Calculated properties

Hf3TiC2S2 [#164], +2.4% biaxial strain in the (0001) plane / PBEsol / average volume per atom: 14 Å^3/atom
ordered Ta0.5Nb0.5Sn2 [#97] / PBEsol / E_f: -0.1 eV/atom
PdCu2Al3 [#123], +1.6% biaxial strain in the (001) plane / r2SCAN / relative change in the (001) interplanar spacing: -1.632 %
cadmium selenide (CdSe) [#166] / PET-OMat-S+D3(BJ) (machine-learned potential) / bulk modulus: 27 GPa [observed: CdSe (P63mc): bulk modulus 55 GPa]
Cr2TaNbC4 [#10] / HSE06 / D(E) averaged from about 0.4 eV below to about 0.4 eV above EF: 0.179 states/eV per atom / spin polarization near the Fermi level: 19.67 % / largest atomic spin magnetic moment: 2.514 μB
Na2AgAsSeS3 [#8] / PBEsol / absorption edge at α = 10 μm⁻¹: 1.401 eV / 589 nm reflectivity: 20.53 % / RI at 589 nm: 2.332 / imaginary refractive index (589 nm): 0.797 / RI at 193 nm: 2.212 / imaginary refractive index (193 nm): 1.545
Au2GaSn2 [Cmc21], -1.2% uniaxial strain along [010] / LDA / D(E) averaged from about 0.2 eV below to about 0.2 eV above EF: 0.258 states/eV per atom
InBiSb2S3Te3 [#8], Cm order with 67% unlike pairs / PBE0 / absorption edge at α = 10 μm⁻¹: 1.702 eV / 589 nm reflectivity: 47.64 % / RI at 589 nm: 5.100 / imaginary refractive index (589 nm): 1.322 / RI at 193 nm: 1.048 / imaginary refractive index (193 nm): 1.938
Rh [Fm-3m], -1.2% uniaxial strain along [111] / TM / average volume per atom: 14 Å^3/atom [observed: unstrained Rh (Fm-3m): volume 13.75 Å³/atom (diffraction)]
BaYSe2H [#123] / r2SCAN / average volume per atom: 27 Å^3/atom
LiNaAl2Se4 [#25] / PET-OMAD-S (machine-learned potential) / configurational energy (I-42m ordering taken as zero): -1.420 meV atom⁻¹
magnesium metagermanate (MgGeO3) [#146], -1.2% biaxial strain in the (0001) plane / r2SCAN / conduction-band effective mass: 0.34 m_0